Calculated properties

Formula  Symmetry  Case  Method  Calculated electronic band gap [eV]  expt.
Nb₂N  P4₂/mnm  -  hybrid DFT (HSE06)  0.0  Nb2N (phase not stated): band gap = 0 eV (a metal, no gap)
KO₃Br  P2₁/m  -  DFT (PBEsol)  4.2  -
Y₂AgCd  P4/mmm  (001)-plane biaxial strain: +3.6%, cell clamped out of plane  BLYP  0.0  -
Ga5AlN6  Pmm2  -  hybrid DFT (HSE06)  3.3  -
TiW₅  C2/m  -  DFT (r2SCAN)  0.0  -
PbC₂O₄  C2/c  (010)-plane biaxial strain: +1.6%, cell clamped out of plane  hybrid DFT (HSE06)  4.4  -
BeMg₂SeTe₂  Imm2  -  hybrid DFT (HSE06)  2.5  -
Ag₆AsPS₈  Pm  -  DFT (r2SCAN)  1.1  -
GaAl₃N₂P₂  P3m1  (112̄0)-plane biaxial strain: +1.5%, cell clamped out of plane  DFT (r2SCAN)  0.0  -
RbLi₂LaCl₆  R3̄  -  hybrid DFT (HSE06)  6.8  -
Ca4AgO5  I4/m  -  DFT (r2SCAN)  0.0  -
YBiO₄  I4₁/amd  (001)-plane biaxial strain: -2.4%, cell clamped out of plane  mBJ  2.3  -
Pt₅InGe  P4/mmm  +0.75% (001) biaxial strain  r2SCAN-L  0.0  -
ZrCrSi₄C₆  Pmm2  -1% [001] uniaxial strain  DFT (PBEsol)  0.0  -
Fe2Pd6Au  Fmmm  spins ferromagnetic  r2SCAN-L  0.0  -
Ag₂GeS₃  Cc  -1.5% (001) biaxial strain  DFT (r2SCAN)  0.8  Ag2GeS3 (Cmc21): optical gap = 2.04 eV (extrapolated as for an indirect gap, at an unstated temperature, by diffuse reflectance, on a polycrystalline sample)
Rb₆H₄ClF  C2/m  using the K₆H₄ClF cell parameters  hybrid DFT (HSE06)  4.4  -
NaLiZnO₂  P3m1  -3.6% [0001] uniaxial strain  DFT-LDA  1.9  -
Ag₂InF₅  Cmcm  -1% (010) biaxial strain  GW (G0W0@HSE06)  4.4  -
Mg₂ScAg  I4/mmm  -  DFT (r2SCAN)  0.0  -
Ru₄PtNi  Cm  Cm ordered phase, 38% dissimilar pairs  DFT (PBEsol)  0.0  -
Pb₄GeSe₂Te₃  I4mm  -  hybrid DFT (HSE06)  1.1  -
Mg4IrPtAl2  P-6m2  +2% biaxial strain in the (0001) plane  hybrid DFT (HSE06)  0.0  -
AgIn₅  I4/mcm  -  hybrid DFT (HSE06)  0.0  -
Pd₂SnS₆  C2/m  -  rev-vdW-DF2  0.0  -
GdSc₂ZnN  P4/mmm  -  LDA+U+SOC  0.0  -
KLiSe  P4/nmm  -  hybrid DFT (HSE06)  3.6  -
Cu₃BiTe₄  C2/m  -  hybrid DFT (HSE06)  0.0  -
MgHg₅S₂Te₄  P3m1  (0001)-plane biaxial strain: +2.4%, cell clamped out of plane  N12-SX  0.0  -
In₂CuGeO₅  P3m1  -  DFT-LDA  0.0  -
ScTiNi₂  P4/mmm  -  DFT (r2SCAN)  0.0  -
MnPt₃Ni₁₂  P4/mmm  -  hybrid DFT (HSE06)  0.0  -